{"formula": "AgAl4", "sg": "I4/mmm, #139", "xc": "PBE+rVV10L", "mean atomic volume [Å3/atom]": 16.5}
{"formula": "zinc blende cadmium selenide", "sg": "F-43m, #216", "case": "-0.8% [001] uniaxial strain", "observed": "unstrained CdSe (P63mc): volume 28.05 Å³/atom (diffraction)", "xc": "bond-order (force field)", "mean atomic volume [Å3/atom]": 27.5}
{"formula": "β-Pd3Mg", "sg": "Pm-3m", "xc": "PBEsol", "mean atomic volume [Å3/atom]": 14.9}
{"formula": "cadmium telluride", "observed": "volume 34.01 Å³/atom (diffraction)", "xc": "PBE", "mean atomic volume [Å3/atom]": 36.3}
{"formula": "lithium fluoride", "case": "6 GPa", "observed": "LiF (Fm-3m) at ambient pressure: volume 8.17 Å³/atom (diffraction)", "xc": "WC", "mean atomic volume [Å3/atom]": 7.7}
{"formula": "platinum", "case": "ε_biax = +3% in the (001) plane", "observed": "unstrained Pt (Fm-3m): volume 15.09 Å³/atom (diffraction)", "xc": "PBEsol", "mean atomic volume [Å3/atom]": 15.2}
{"formula": "tungsten", "observed": "volume 15.85 Å³/atom (298 K, diffraction)", "xc": "SevenNet-0 (machine-learned potential)", "mean atomic volume [Å3/atom]": 16.2}
{"formula": "rock salt scandium nitride", "sg": "Fm-3m, #225", "case": "+0.8% [110] uniaxial strain", "observed": "unstrained ScN (Fm-3m): volume 10.94 Å³/atom (diffraction)", "xc": "PBEsol", "mean atomic volume [Å3/atom]": 11.2}
{"formula": "D022 titanium trialuminide", "case": "+2% [110] uniaxial strain", "xc": "PBEsol", "mean atomic volume [Å3/atom]": 15.8}
{"formula": "rock salt zirconium nitride", "case": "10 GPa", "observed": "ZrN (Fm-3m) at ambient pressure: volume 11.99 Å³/atom (diffraction)", "xc": "PET-OMAD-S (machine-learned potential)", "mean atomic volume [Å3/atom]": 11.3}
{"formula": "fluorite cadmium fluoride", "sg": "Fm-3m, #225", "observed": "volume 13.03 Å³/atom (diffraction)", "xc": "WC", "mean atomic volume [Å3/atom]": 13.1}
{"formula": "iridium", "case": "5 GPa", "observed": "Ir (Fm-3m) at ambient pressure: volume 14.15 Å³/atom (diffraction)", "xc": "rev-vdW-DF2", "mean atomic volume [Å3/atom]": 14.2}